Calculated properties

Formula & Space group & System & Method & Remark & Atomic volume [Å^3/atom] & experiment \\
\hline
orthorhombic Ni$_{3}$Co$_{2}$Si$_{10}$ & Immm, No. 71 & - & DFT-r2SCAN & - & 13 & - \\
monoclinic Ga$_{2}$In$_{2}$Sb$_{3}$As & Pm, No. 6 & - & PET-MAD-S 1.6 (machine-learned potential) & - & 30 & - \\
hexagonal Zn$_{3}$Dy$_{3}$Si$_{2}$Ge & P-62m, No. 189 & - & MACE-MPA-0 (machine-learned potential) & - & 19 & - \\
tetragonal Al$_{4}$Nb$_{2}$Sc & I4/mmm, No. 139 & - & DFT-PBEsol & - & 18 & - \\
hexagonal SnGaCa & P6$_{3}$/mmc, No. 194 & - & DFT-r2SCAN & - & 26 & - \\
trigonal CrMo$_{2}$NbN$_{4}$ & P3m1, No. 156 & ordered P3m1 structure with 14% unlike-atom pairs & BEEF-vdW & - & 10 & - \\
triclinic CdCu$_{2}$GeSe$_{2}$Te$_{2}$ & P1, No. 1 & - & PET-MAD-S 1.6 (machine-learned potential) & - & 26 & - \\
tetragonal SnZrS$_{4}$ & P-4m2, No. 115 & -3% axial strain in the [001] direction & DFT-r2SCAN & - & 24 & - \\
GaVO4 & Pnc2 & - & DFT-HSE06 & - & 10 & - \\
orthorhombic AgMg$_{2}$F$_{5}$ & Cmcm, No. 63 & - & DFT-HSE06 & - & 13 & - \\
hexagonal ZrS & P6$_{3}$/mmc, No. 194 & - & GFN1-xTB (tight binding) & doubtful: it relaxed to a cell whose proportions differ from the given one's by over 8% & 20 & ZrS (P4/nmm): volume 19.88 Å³/atom (diffraction) \\
orthorhombic Zr$_{3}$SnPb$_{2}$O$_{9}$ & Cmmm, No. 65 & - & DFT-r2SCAN & - & 14 & - \\
monoclinic C$_{3}$H$_{9}$ClSn & P2$_{1}$/m, No. 11 & under 2 GPa & HSE06+D3 & - & 10 & - \\
trigonal In$_{6}$As$_{5}$Sb & P3m1, No. 156 & - & DFT-PBEsol & - & 29 & - \\
trigonal BaMoO$_6$P & P312 & - & DFT-PBEsol & - & 14 & - \\
orthorhombic Zn$_{2}$V$_{5}$Hf$_{3}$ & Amm2, No. 38 & - & PET-OMat-S (machine-learned potential) & - & 16 & - \\
monoclinic PbHf$_{5}$Se$_{8}$ & C2/m, No. 12 & +2% (100) biaxial strain & r²SCAN+rVV10 & - & 24 & - \\
rhombohedral Bi$_{2}$Ca$_{3}$ & R-3c, No. 167 & - & DFT-r2SCAN & - & 39 & - \\
AlB2-type TaB2 & P6/mmm & +2.4% uniaxial strain along [11-20] & DFT-PBEsol & - & 9 & unstrained TaB2 (P6/mmm): volume 8.90 Å³/atom (diffraction) \\
monoclinic Al$_{6}$Ga$_{2}$N$_{4}$Sb$_{3}$As & Cm, No. 8 & +1.5% axial strain in the [010] direction & DFT-r2SCAN & - & 18 & - \\
orthorhombic AuNi$_{2}$Gd$_{3}$ & Pnma, No. 62 & - & PBE+U & - & 22 & - \\
tetragonal MoLa$_{2}$O$_{2}$ & I4/mmm, No. 139 & - & DFT-r2SCAN & - & 22 & - \\
orthorhombic Cu$_{5}$AuAg$_{2}$ & Imma, No. 74 & - & EAM (force field) & - & 14 & - \\
orthorhombic AlGa$_{2}$As$_{3}$ & Cmc2$_{1}$, No. 36 & ordered Cmc21 structure with 56% unlike-atom pairs & DFT-HSE06 & - & 23 & - \\